Computed values

## NbSi3C4 (P3m1)
r2SCAN results
V/N: 11.3 Å³ per atom

## CuAu-type InCuS₂
PBEsol+D3(BJ) results
V/N: 20.2 Å³ per atom
experimental value: InCuS2 (I-42d): volume = 21.22 Å³/atom (diffraction)

## InAgZr (P6₃/mmc)
r2SCAN results
V/N: 20.4 Å³ per atom

## PdNa₂H₆ (Fm3̄m)
LDA results
V/N: 9.9 Å³ per atom